GW (G₀W₀@PBEsol) gives CuAu-ordered Al0.5Ga0.5N (P-4m2) a calculated VBM–CBM gap of 4.56 eV.
GGA-PBEsol predicts that CrVO4-type FePO4 has a net spin moment of 0.82 Bohr magnetons per atom.
rVV10 gives WMoSTe3 (P3m1) (uniaxial [1-100] strain of -1.2%) (remark: doubtful: the gap is so narrow that the bands may be inverted) a hole eff. mass (directional harmonic avg.) of 1.171 m_e.
GGA-PBE predicts that RbLi3O2 (P-3m1) has an electron band mass of 0.52 m_e.
GGA-PBEsol gives K2TiF6 (P-3m1) (sheared by +4.5% between the [11-20] and [1-100] axes) (remark: without LO-TO splitting) a top zone-centre optical mode of 592 1/cm. Experiment gives unstrained K2TiF6 (trigonal, P-3m1) a highest zone-centre phonon of 614 cm⁻¹ (powder, Raman and INS).
SevenNet-l3i5+D3(BJ) (machine-learned potential) gives 4H-SiC (input structure: variant 1 in space group P63mc) a ΔH_f of -0.31 eV atom⁻¹. Experiment gives it a formation enthalpy of -66.6 kJ/mol, or -0.345 eV/atom (4H).
GGA-PBE predicts that InSe (I4/mcm) has a softest optical mode frequency at q = 0 (negative if unstable) of -52.58 1/cm.
PET-OMAD-S (machine-learned potential) predicts that Ge7Si5 (P3m1) (+1.5% equibiaxial strain in (10-10)) has a mean atomic volume of 21.9 Å³/atom.
GGA-PBE predicts that MgCd2Zn3O6 (C222) (-0.5% equibiaxial strain in (010)) has a unit-cell parameter a of 4.776 angstrom, a b of 14.45 angstrom, a unit-cell parameter c of 4.771 angstrom, a ρ_calc of 5.458 g/cm³, an average nearest-neighbor distance ⟨d_NN⟩ of 2.039 angstrom and a d_min(Zn–first shell) of 2.013 angstrom.
GGA-PBEsol gives Ag2Sb (P4/nmm) a ρ_calc of 9.242 g/cm³, an average nearest-neighbor distance ⟨d_NN⟩ of 2.804 angstrom, a unit-cell parameter a of 4.248 angstrom, a unit-cell parameter c of 6.720 angstrom and an average first-shell bond length around the Ag site of 2.928 angstrom.
PBE+D3(BJ) gives K3HI2 (P4/mmm) (on the lattice of Rb3HI2) a softest optical mode frequency at q = 0 (negative if unstable) of -114.0 1/cm.
GGA-PBEsol predicts that HfNbN2 (Imma) (at 10 GPa) has a density of states N(E) averaged over approximately E_F ± 0.4 eV of 0.351 states/eV per atom.